{"formula": "Sc4BiTe2S", "sg": "Pmmm", "xc": "r²SCAN", "V/N [A^3/atom]": 24}
{"formula": "MgTaNi2", "sg": "P4/mmm", "xc": "GGA-PBEsol", "V/N [A^3/atom]": 15}
{"formula": "Fe3CoPtNi5", "sg": "Pm", "xc": "MACE-MPA-0 (machine-learned potential)", "V/N [A^3/atom]": 12}
{"formula": "Sr2Ag2In", "sg": "C2/c", "xc": "DFT-LDA", "V/N [A^3/atom]": 26}
{"formula": "Rb3RhCl2F4", "sg": "C2/m", "xc": "HSE", "V/N [A^3/atom]": 26}
{"formula": "HfTaGaC", "sg": "P-3m1", "xc": "SevenNet-0 (machine-learned potential)", "V/N [A^3/atom]": 16}
{"formula": "Ba2SrTiAl2O9", "sg": "P-3m1", "xc": "r²SCAN", "V/N [A^3/atom]": 12}
{"formula": "VMoPt12Pd2", "sg": "I4/mmm", "xc": "HSE12s", "V/N [A^3/atom]": 15}
{"formula": "La4Zn4AlIn3", "sg": "Pm", "xc": "MACE-MPA-0 (machine-learned potential)", "V/N [A^3/atom]": 25}
{"formula": "MgZn2O3", "sg": "Pmn2_1", "xc": "rigid-ion Morse (force field)", "V/N [A^3/atom]": 12}
{"formula": "LuAgTe2", "sg": "P-3m1", "xc": "PET-OMAD-S (machine-learned potential)", "V/N [A^3/atom]": 27}
{"formula": "Sr3Co2RhIr3Ge6", "sg": "F222", "xc": "GGA-PBEsol", "V/N [A^3/atom]": 18}
{"formula": "Zr3Pt3ZnAl2", "sg": "Amm2", "xc": "r²SCAN", "V/N [A^3/atom]": 18}
{"formula": "rock-salt LaN", "sg": "Fm-3m", "xc": "GGA-PBEsol", "V/N [A^3/atom]": 18, "expt.": "volume 18.50 Å³/atom (diffraction)"}
{"formula": "AgCuInGaSe2Te2", "sg": "C2", "xc": "r²SCAN", "V/N [A^3/atom]": 28}
{"formula": "Y6C3Br4Cl2", "sg": "P-1", "xc": "rev-vdW-DF2", "V/N [A^3/atom]": 23}
{"formula": "Mg3Y3PtAgAl", "sg": "P-6", "xc": "GGA-PBEsol", "V/N [A^3/atom]": 22}
{"formula": "ZrTiSn", "sg": "P-62m", "xc": "MS-B86bl", "V/N [A^3/atom]": 21}
{"formula": "ScNiAl2", "sg": "Cmcm", "xc": "GGA-PBEsol", "V/N [A^3/atom]": 16}
{"formula": "ScMo2AlIn3", "sg": "Fmm2", "xc": "GGA-PBEsol", "V/N [A^3/atom]": 19}
{"formula": "CaAsP", "sg": "Pm", "xc": "r²SCAN", "V/N [A^3/atom]": 22}
{"formula": "Ca3Au3PSb2", "sg": "P-62m", "xc": "PET-OMat-S (machine-learned potential)", "V/N [A^3/atom]": 23}
{"formula": "Ca2Hg2Zn3S7", "sg": "Cm", "xc": "r²SCAN", "V/N [A^3/atom]": 24}
{"formula": "Hg6Te5Se", "sg": "Pm", "xc": "Stillinger-Weber (force field)", "V/N [A^3/atom]": 33}